Computed values

Mg3IrO6 (R-3) by r2SCAN, quasi-harmonic to first order -> mean linear thermal expansion at 300 K by r2SCAN 9.2 10⁻⁶/K, mean linear thermal expansion from 300 to 1000 K by r2SCAN 11.1 10⁻⁶/K, mean Grüneisen parameter at 300 K by r2SCAN 1.35, thermal pressure coefficient at 300 K by r2SCAN 3.85 MPa/K
SrNi2As (R-3m) by PBEsol -> net magnetic moment 0.0 μB per atom
Ti5V2O13 (P-1), temperature: 300 by Boltzmann equation in r2SCAN+U (remark: without scattering by spins) -> mean lattice thermal conductivity in r2SCAN+U at 300 K 4.04 W/(m K), lattice thermal conductivity in its worst direction at 300 K by the Boltzmann equation in r2SCAN+U 3.48 W/(m K), ratio of the best direction's lattice thermal conductivity to the worst's at 300 K by the Boltzmann equation in r2SCAN+U 1.37
AgCuAl2Te4 (I-4) by r2SCAN+rVV10 -> bulk modulus 54 GPa
Zn3Si2P6H4 (I-42d) by r2SCANh -> net magnetic moment 0.0 μB per atom
SrMnVO5 (Pbam) by r2SCAN -> bulk modulus 122 GPa
barium hexafluoroplumbate (R-3) by r2SCAN -> density 6.32 g/cm³, energy above competing phases -29 meV/atom, cohesive energy 4.23 eV/atom
Cu3HfTe3I (R3m) by r2SCAN+rVV10 -> net magnetic moment 0.0 μB per atom
Cs2K5GaAs2 (C2/m), wavelength: 555, thickness: 200 by r2SCAN, from the optical spectrum -> plasma energy of the free electrons 2.27 eV
TiTaB2 (P21/m) by r2SCAN -> density 9.52 g/cm³, energy above competing phases -12 meV/atom, cohesive energy 7.17 eV/atom, states at Fermi level 0.34 per eV per atom
scandium monogermanide (Cmcm), spin-orbit: if heavy by r2SCAN -> resistivity at 300 K of a square wire 8 nm wide in r2SCAN, with any correction for spin-orbit coupling 16.9 μΩ cm
ThS2 (P63/mmc) by r2SCAN+D4 -> volume 29 Å³ per atom [experimental value: ThS2 (Pnma): volume 22.29 Å³/atom (diffraction)]
Hf2CBr2 (P-3m1), spin-orbit: if heavy by the Boltzmann equation for a metal (r2SCAN, scaled by Ziman's formula, with PBEsol's spin-orbit correction) -> phonon-limited resistivity at 77 K by Ziman's formula in r2SCAN, with any correction for spin-orbit coupling 7.13 μΩ cm
Sc4Zr2Tc3Al3 (P-3m1), (11-21) surface by r2SCAN -> surface energy 1.9 J/m²
KLaCd2Te2S2 (P-3m1) by r2SCAN+rVV10 -> shear modulus 15 GPa, Young's modulus 40 GPa
MgInAsSe (Pmm2) by HSE06 -> volume 28 Å³ per atom
DyMg2Rh3 (P-3m1) by PBEsol -> shear modulus 55 GPa, Young's modulus 144 GPa
Nb2MoB2C2 (R-3m) by rev-vdW-DF2 -> volume 10 Å³ per atom
Hf3NiGe3 (C2/m), (10-1) surface, NM calculation by r2SCAN -> work function 3.8 eV
aluminum oxide (R3m), temperature: 300, grain: 1 by HSE06 -> lattice thermal conductivity in its best direction at 300 K by the Boltzmann equation in HSE06 17.35 W/(m K), mean lattice thermal conductivity with one isotope of each element at 300 K by the Boltzmann equation in HSE06 16.89 W/(m K), share of the heat-carrying phonons' scattering that is by four-phonon collisions at 300 K by the Boltzmann equation in HSE06 5.7 %, free path beyond which half of the heat is carried at 300 K by the Boltzmann equation in HSE06 16.3 nm, lattice thermal conductivity along a at 300 K by the Boltzmann equation in HSE06 16.64 W/(m K), lattice thermal conductivity along b at 300 K by the Boltzmann equation in HSE06 16.64 W/(m K) [experimental value: Al2O3 (corundum, R-3c): thermal conductivity 0.3 W/(cm K) (in the basal plane, 298 K)]
CsKFe2Si2O8 (P21) by r2SCAN+U+rVV10 -> largest atomic moment 3.81 μB, magnetisation 0.00 T, lead of parallel spins over the best other order -4 meV per magnetic atom
Al3BC (Pnma) by r2SCAN -> net magnetic moment 0.0 μB per atom
Mg2Re4Si5 (Ibam), (121) surface by r2SCAN -> surface energy 1.7 J/m²
HfSi3 (Cmcm) by r2SCAN -> shear modulus 92 GPa, Young's modulus 223 GPa